Calculated properties

Ac2O7Sc2Sr (space group I4/mmm) by DFT (r2SCAN) => enthalpy of formation -3.65 eV atom⁻¹
As3Cu4P5Si (space group P-1) by hybrid DFT (HSE06) => enthalpy of formation -0.13 eV atom⁻¹
Cs2Mn2Se4Zn (space group P4_2/nnm) by r2SCAN+rVV10 => cell volume per atom 28.7 Å3/atom
C2LaLiN4 (space group P2_1/m) by DFT (r2SCAN) => mass per unit volume 3.67 g/cm³, energy relative to competing phases -4 meV/atom, E_coh per atom 5.86 eV atom⁻¹
Cu2Ga2Y (space group I4/mmm) by DFT (r2SCAN) => mass per unit volume 6.99 g/cm³, E_coh per atom 4.00 eV atom⁻¹, density of states at the Fermi level 0.46 per eV per atom
HgLi2Sb (space group P4/nmm) by DFT (r2SCAN) => enthalpy of formation -0.34 eV atom⁻¹
monoclinic dicopper tin trisulfide by DFT (r2SCAN) => cell volume per atom 20.0 Å3/atom; vs experiment: volume = 20.11 Å³/atom (diffraction)
BBe2N4P (space group I-4) by DFT (r2SCAN) => cell volume per atom 7.2 Å3/atom
Lu5Ni2Sb (space group I4/mcm) by DFT (r2SCAN) => mass per unit volume 10.34 g/cm³, E_coh per atom 4.75 eV atom⁻¹, density of states at the Fermi level 0.75 per eV per atom
europium orthoarsenate (space group I4_1/amd) by HSE06+D3 => magnetization M 1.00 μB per atom
Fe2IrPd (space group I4/mmm) by DFT (r2SCAN) => maximum atomic magnetic moment μ_max 3.36 Bohr magnetons, net magnetization 0.00 T, abs((N_↑ − N_↓)/(N_↑ + N_↓)) at EF 0.0 %, E(lowest non-FM order) − E(FM) -125 meV per magnetic atom
silver hexachlororhenate(IV) (space group Fm-3m) by DFT (r2SCAN) => enthalpy of formation -0.62 eV atom⁻¹